{"formula": "ottemannite (Sn2S3)", "sg": "Pnma, no. 62", "xc": "r²SCAN", "mean atomic volume [Å3/atom]": 24.9, "experimental value": "volume 23.28 Å³/atom (diffraction)"}
{"formula": "luberoite (Pt5Se4)", "xc": "r²SCAN", "mean atomic volume [Å3/atom]": 18.8, "experimental value": "volume 18.35 Å³/atom (diffraction)"}
{"formula": "MS2-LiB", "xc": "GGA-PBE", "mean atomic volume [Å3/atom]": 11.3}
{"formula": "Mn10Ir16P3", "sg": "P4/mmm", "xc": "r²SCAN", "mean atomic volume [Å3/atom]": 13.8}
{"formula": "beta-LiAsSe2", "xc": "r2SCAN+D4", "mean atomic volume [Å3/atom]": 22.1, "experimental value": "volume 21.74 Å³/atom (100 K, diffraction)"}
{"formula": "cubic ScCoH6", "sg": "F-43m, no. 216", "xc": "r²SCAN", "mean atomic volume [Å3/atom]": 7.5}
{"formula": "Cu2CrO5", "sg": "I41/a", "xc": "r²SCAN", "mean atomic volume [Å3/atom]": 11.6}
{"formula": "monoclinic K2TaO3(OH)", "sg": "Cm, no. 8", "xc": "r²SCAN", "mean atomic volume [Å3/atom]": 13.7}
{"formula": "γ-ZrH", "sg": "P4_2/mmc, no. 131", "xc": "r²SCAN", "mean atomic volume [Å3/atom]": 13.1, "experimental value": "volume 13.01 Å³/atom (diffraction)"}
{"formula": "tetragonal LuAsO4", "sg": "I4_1/amd, no. 141", "xc": "r2SCANh", "mean atomic volume [Å3/atom]": 12.5, "experimental value": "volume 12.53 Å³/atom (diffraction)"}
{"formula": "SmBi2O4Cl", "sg": "P4/mmm", "xc": "GGA-PBE", "mean atomic volume [Å3/atom]": 17.7, "experimental value": "volume 16.90 Å³/atom (diffraction)"}
{"formula": "monoclinic Eu3NbO6", "sg": "P2_1/c, no. 14", "xc": "r²SCAN", "mean atomic volume [Å3/atom]": 14.3}
{"formula": "hexagonal KNb3O6", "sg": "P6_322, no. 182", "xc": "r2SCAN+rVV10", "mean atomic volume [Å3/atom]": 15.2}
{"formula": "tetragonal Rb2CaH4", "sg": "I4/mmm, no. 139", "xc": "r²SCAN", "mean atomic volume [Å3/atom]": 21.3, "experimental value": "volume 21.57 Å³/atom (diffraction)"}
{"formula": "ScTiCo2", "sg": "Fm-3m", "xc": "r²SCAN", "mean atomic volume [Å3/atom]": 14.3}
{"formula": "Na2Ni2MnCl8", "sg": "C2/m", "xc": "r2SCAN+U", "mean atomic volume [Å3/atom]": 22.6}